formula & symmetry & case & theory & remark & result & experimental value \\
\hline
Bi2 O6 Zn3 & #217 & gap: G0W0 & the Bethe-Salpeter equation (on r2SCAN's bands, from G0W0's gap), with any spin-orbit correction & - & excitation energy of the lowest optically active exciton, including any spin-orbit correction 4.04 eV & - \\
(100)-oriented O4 Se1 Si1 surface & #33 & - & r2SCAN+rVV10 & perhaps lowered by a distortion & surface energy 0.62 J m-2 & - \\
rhenium triiodide & #166 & - & r2SCAN meta-GGA & - & formation energy per atom -0.10 eV per atom & ReI3 (phase not stated): formation enthalpy -10 kJ/mol (single crystal, 298 K) \\
tantalum phosphide & #187 & - & r2SCAN, from the Fermi surface & - & mean plasma frequency 2.16 eV & - \\
Zn3WN4 & P-43m & temperature: 300 & Boltzmann equation in r2SCAN & - & κl,avg at T = 300 K (r²SCAN) 42.0 W m⁻¹ K⁻¹; smallest principal value of the lattice thermal conductivity tensor at 300 K from the Boltzmann transport equation with r²SCAN 42.04 W m⁻¹ K⁻¹; ratio of κL in the most conductive direction to that in the least conductive at 300 K (Boltzmann transport, r²SCAN) 1.00; average phonon linewidth-to-frequency ratio at 300 K from the Boltzmann transport equation with r2SCAN 0.53 %; wave-like tunneling fraction of the lattice thermal conductivity at 300 K from the Boltzmann transport equation with r2SCAN 0.60 % & - \\
Ca1 Ga2 Rh3 & #191 & - & DFT (PBEsol) & - & electrical resistivity due to phonon scattering at 300 K along the least resistive direction 9.69 μΩ-cm; maximum-to-minimum directional resistivity ratio 9.11; phonon-limited electrical resistivity at 77 K from the Ziman formula 5.14 μΩ-cm; phonon-limited (1/ρ)(dρ/dT) at T = 300 K 0.344 % per K; τ_Drude(300 K) 7.5 fs; DFT-PBEsol intraband plasma frequency 5.22 eV & - \\
fergusonite samarium niobate & - & - & r2SCAN meta-GGA & - & K0 140 GPa & - \\
aluminum antimonide & #186 & - & r2SCAN+rVV10 & - & volume per atom 29.2 Å³ per atom & AlSb (F-43m): volume 28.86 Å³/atom (diffraction) \\
(10-12)-oriented O12 Rb2 Se1 W3 surface & #173 & - & r2SCAN meta-GGA & perhaps lowered by a distortion & surface energy 0.47 J m-2 & - \\
Ga2 Ge1 Mn1 N4 & #121 & - & r2SCAN+rVV10 & - & total magnetic moment per atom 0.00 μB/atom & - \\
C17H50Br & P1 & - & r2SCAN, from the optical spectrum & - & Drude plasma frequency 0.96 eV & - \\
K4 O1 Rb2 & #139 & - & r2SCAN meta-GGA & - & hyperbolic window width ΔE 0.00 eV; metric chroma (C*) 24; lightness L* 79; red–green coordinate a* 3; CIELAB yellow-blue coordinate b* 24; smallest principal value of ħω_p 2.46 eV & - \\
InSnBi & I41md & - & r2SCAN+rVV10 & - & shear modulus G 19 GPa; E 50 GPa & - \\
Ba2LaLuAl2O8 & P21 & - & r2SCAN meta-GGA & - & formation energy per atom -3.39 eV per atom & - \\
CsCu3Se3 & Pm-3n & - & r2SCAN meta-GGA & - & K0 59 GPa & - \\
ZrTaNb4Sn2 & P-4m2 & - & r2SCAN meta-GGA & - & volume per atom 19.2 Å³ per atom & - \\
Ga1 Pt1 Se3 & #164 & - & r2SCAN+rVV10 & - & total magnetic moment per atom 0.00 μB/atom & - \\
S1 Sc2 Se1 & #194 & - & r2SCAN meta-GGA & - & calculated energy band gap 0.00 eV & - \\
(111)-oriented Hf1 O1 Ti1 surface & #65 & - & r2SCAN meta-GGA & - & E_vac − EF 3.32 eV & - \\
epsilon-Ag3Sn & - & - & r2SCAN+rVV10 & - & current spin polarization P (majority minus minority) 0.00 %; rms Fermi velocity 10.94 10⁵ m/s; smallest principal value of the plasma frequency tensor 6.09 eV; resistivity × mean free path (ρλ) 12.9 10⁻¹⁶ Ω m²; best-axis ρλ product 11.6 10⁻¹⁶ Ω m²; ρ0λ along the worst transport axis 14.5 10⁻¹⁶ Ω m² & - \\
Al1 As2 Ge2 Li1 Si5 & #156 & - & r2SCAN meta-GGA & - & shear modulus G 39 GPa; E 97 GPa & - \\
Ba1 Ir1 Mg1 O6 Sr1 & #216 & - & r2SCAN meta-GGA & - & maximum on-site magnetic moment 1.10 Bohr magnetons; saturation magnetization 0.00 T; E(lowest non-FM order) − E(FM) -78 meV per magnetic atom & - \\
(10-11)-oriented ternary skutterudite Ge3Ir2Se3 surface & #148 & - & r2SCAN meta-GGA & - & surface energy 1.01 J m-2 & - \\
(10-1)-oriented Al1 Cs4 Ga1 Sb2 Te2 surface & #5 & - & r2SCAN meta-GGA & - & surface energy 0.14 J m-2 & - \\
HfF3 & Pm-3m & - & r2SCAN+rVV10 & - & density 5.44 g/cc; E_hull (compound itself excluded from the hull) 432 meV per atom; E_coh 5.77 eV per atom; electronic DOS g(EF) 0.43 per eV per atom & - \\
(001)-oriented Cu2 Hg1 S3 Si1 Te1 surface & #8 & - & r2SCAN meta-GGA & - & surface energy 0.30 J m-2 & - \\
B1 Mn1 Si1 & #107 & temperature: 300, grain: 20 & r2SCAN meta-GGA & - & maximum directional lattice thermal conductivity at 300 K from the Boltzmann transport equation with r2SCAN 39.71 W m⁻¹ K⁻¹; directionally averaged lattice thermal conductivity κl at 300 K for a monoisotopic composition (Peierls–Boltzmann equation, r2SCAN) 37.03 W m⁻¹ K⁻¹; Γ_4ph/Γ_total of heat-carrying phonons at 300 K (r2SCAN, BTE) 5.0 %; phonon mean-free-path at a normalised accumulated thermal conductivity of 0.5 at 300 K (Peierls–Boltzmann equation, r²SCAN) 37.2 nm; κL along a at 300 K (BTE, r2SCAN) 39.71 W m⁻¹ K⁻¹; lattice thermal cond. κ_latt ∥ b (T = 300 K, r2SCAN, Boltzmann eq.) 39.71 W m⁻¹ K⁻¹ & - \\
Pt3Ge2 & Pnma & - & r2SCAN meta-GGA & - & total magnetic moment per atom 0.00 μB/atom & - \\
CaScTaNbO3N3 & R3 & - & HSE06 hybrid DFT & - & volume per atom 12.0 Å³ per atom & - \\
Hg1 S4 Si1 Sr1 & #34 & - & r2SCAN+rVV10 & - & K0 42 GPa & - \\
Ag2 O3 Pt1 & #8 & temperature: 300 & Boltzmann equation in PET-MAD, on a structure that the potential relaxed and DFT didn't & - & relative coherence contribution to the lattice thermal conductivity at 300 K (BTE, machine-learned potential) 8.96 %; relative weight of the four-phonon channel in the scattering of phonons that carry heat, from MLIP-based Boltzmann transport at 300 K 13.7 %; phonon mean free path at which the normalized cumulative κL reaches 0.5 (BTE with an MLFF, T = 300 K) 5.9 nm; a-axis lattice thermal conductivity at 300 K (BTE, machine-learned potential) 1.98 W m⁻¹ K⁻¹; κL along b at 300 K (BTE, MLIP) 1.72 W m⁻¹ K⁻¹; c-axis lattice thermal conductivity at 300 K from the Boltzmann transport equation with a machine-learned potential 2.55 W m⁻¹ K⁻¹ & - \\
As1 Se3 Y4 & #194 & - & DFT (PBEsol) & - & calculated energy band gap 0.00 eV & - \\